Q: What does SCAN give for O₆SSeSr₂ (Pm, no. 6)?
A: The me* is 0.94 m0.

Task: estimate the PBE+U result for Co₂Gd₄In₅ (P2/m, no. 10).
Answer: formation energy -0.35 eV atom⁻¹

Q: What does DFT-PBE give for Co₃Fe₄Pd (Im3̄m, no. 229) (uniaxially strained by +3% along [111])?
A: The total magnetic moment per atom is 2.08 μ_B/atom.

Q: What does PBEsol+D3(BJ) give for a two-dimensional structure of GeSb₄Se₈Sn (remark: doubtful)?
A: The electron affinity is 5.26 eV.

Task: estimate the DFT-PBE result for AlInN2 (P4/mmm) (at 3 GPa).
Answer: lattice constant a 3.133 Å, c-axis length 4.427 Å, ρ 6.490 g/cc, mean nearest-neighbor separation 2.214 Å and avg. NN distance at the Al site (6 neighbors) 2.215 Å

Q: What does DFT (LDA) give for Be₃In (P6̄m2, no. 187)?
A: The electronic density of states near the Fermi level (within about 0.2 eV) is 0.275 states/eV per atom.

Task: estimate the HSE06@PBE result for PtS2 (P63mc).
Answer: computed bandgap 1.09 eV
Measurements on PtS2 (P-3m1) find a band gap of 0.7 eV (powder, quoted from Hulliger).

Q: What does DFT-PBEsol give for FeCo2NiB2 (Fmm2) (-3% biaxial strain in the (100) plane)?
A: The electronic density of states near the Fermi level (within about 0.2 eV) is 0.939 states/eV per atom, the DOS spin polarization near EF is -48.67 %, the maximum local spin moment is 1.722 μB, the E_strain is 22.18 meV per atom and the mean in-plane normal stress in the tension-positive convention is -14.24 GPa.

Task: estimate the SevenNet-0 (machine-learned potential) result for GaMg₆Sn (P4/mmm, no. 123).
Answer: B0 40 GPa

Task: estimate the PBE+U result for AgAuF₆Ni₂ (Cmcm, no. 63).
Answer: cell volume per atom 12.7 Å³/atom

Task: estimate the DFT-PBE result for Ga₁₂Nd₂Ni (P4/nbm, no. 125).
Answer: formation energy -0.40 eV atom⁻¹

Q: What does PBEsol+D3(BJ) give for chalcopyrite As₂SnZn (I4̄2d, no. 122)?
A: The formation energy is -0.10 eV atom⁻¹.
Measurements on it find a formation enthalpy of -58.6 kJ/mol.